Computed values

crystal & space group & case & method & remark & result & measured \\
\hline
Cu2Cd5 & P63/mmc & uniaxially strained by +0.75% along [0001] & PBE & - & unit cell dimension a 8.347 angstrom; cell length c 8.887 angstrom; volumetric mass density 8.537 g/cm^3; average nearest-neighbor distance ⟨dNN⟩ 2.701 angstrom; minimum distance from Cu to its nearest neighbors 2.638 angstrom; longest center-to-vertex distance in the Cu coordination polyhedron 3.158 angstrom & - \\
SiSeCl2 & C2/m & - & rev-vdW-DF2 & doubtful & density of electronic states g(E) within roughly 0.2 eV on either side of the Fermi level 0.138 states/eV per atom & - \\
TiPtSTe3 & - & ultrathin sheet, under an in-plane biaxial strain of -0.75% & r²SCAN+rVV10 & doubtful & workfunction 4.43 eV & - \\
PHF2 & P212121 & under biaxial strain of +2% in the (001) plane & LDA & - & calculated smallest valence-to-conduction band gap at the same k-point 3.101 eV & - \\
Si2GeN4 & P21/m & under +3.6% shear between [100] and [010] & WC & - & reciprocal of the direction-averaged inverse hole effective mass 1.080 m_e & - \\
ordered Ge0.5Sn0.5S2 & - & ultrathin sheet, in the unit cell of GeSnSe4 & HSE06+D3(BJ) & - & calculated energy band gap 1.91 eV & - \\
In4N3As & Pmm2 & - & GFN1-xTB (tight binding) & - & volume per atom 19.1 Å³/atom & - \\
ordered W0.5Mo0.5O3 & P4/nmm & ordered, space group P4/nmm, 33% unlike pairs & PBEsol & - & heat of formation -2.08 eV/atom & - \\
HfZrSi2O8 & Pm & - & B3LYP & - & calculated energy band gap 6.59 eV & - \\
Li4MgGeO4 & C2/m & at 5 GPa & PBEsol & - & unit cell dimension a 11.23 angstrom; unit-cell edge length b 2.936 angstrom; cell length c 5.526 angstrom; volumetric mass density 3.554 g/cm^3; average nearest-neighbor distance ⟨dNN⟩ 1.945 angstrom; minimum distance from Li to its nearest neighbors 1.889 angstrom & - \\
AlNbO4 (aluminum niobate) & Pbcn & under biaxial strain of -1.2% in the (001) plane & PBEsol & - & volume per atom 9.9 Å³/atom & - \\
InGa2AlAs4 & Cm & - & PBE & - & volume per atom 25.3 Å³/atom & - \\
Ba2SrTi3O9 & Pmm2 & - & SevenNet-0 (machine-learned potential) & - & heat of formation -3.15 eV/atom & - \\
Zr2Ag & Cmmm & - & PET-OMAD-S (machine-learned potential) & - & volume per atom 19.9 Å³/atom & Zr2Ag (I4/mmm): volume = 21.08 Å³/atom (diffraction) \\
Ge2PBr & - & ultrathin sheet, under an in-plane biaxial strain of -1.2% & PBEsol & - & electron affinity 4.35 eV & - \\
Zn7Se2Te5 & R3m & under biaxial strain of -2.4% in the (0001) plane & revTPSS & - & conduction-band effective mass 0.10 m_e & - \\
PbGeCTe & - & ultrathin sheet, under an in-plane biaxial strain of -1% & rSCAN & - & calculated energy band gap 0.00 eV & - \\
TaW & Cmmm & - & PBE & - & transverse elastic wave velocity in the polycrystal 2.067 km/s; Debye temperature ΘD from the average sound velocity 269.2 K & - \\
CuAu-ordered Ga0.5Al0.5As & P-4m2 & +2% equibiaxial strain in (001), other strain components zero & GFN1-xTB (tight binding) & without LO-TO splitting & highest phonon wavenumber at q = 0 (without LO–TO splitting) 306 1/cm & - \\
rock-salt TiN & Fm-3m & +5.4% shear strain between [110] and [001] & MEAM (force field) & - & strain energy 12.98 meV per atom; shear stress component 7.989 GPa & - \\
KNiP3O9 & R3 & - & PBE & - & unit cell dimension a 10.21 angstrom; cell length c 7.092 angstrom; volumetric mass density 2.604 g/cm^3; average nearest-neighbor distance ⟨dNN⟩ 1.661 angstrom & a = 10.076, c = 6.962 Å (diffraction) \\
Pb2ZrSnO6 & Amm2 & - & PBE0@PBE & - & calculated energy band gap 4.32 eV & - \\
Sr2ScBiO6 & P4/mmm & - & SevenNet-l3i5+D3(BJ) (machine-learned potential) & - & Hill shear modulus 67.64 GPa; Hill Young's modulus EH 171.9 GPa; c11 272.1 GPa; c12 58.20 GPa; c13 54.63 GPa; c33 247.8 GPa & - \\
Cd2Zn3S3Se2 & R3m & uniaxially strained by -1.5% along [0001] & r²SCANh & - & calculated smallest valence-to-conduction band gap at the same k-point 2.415 eV & - \\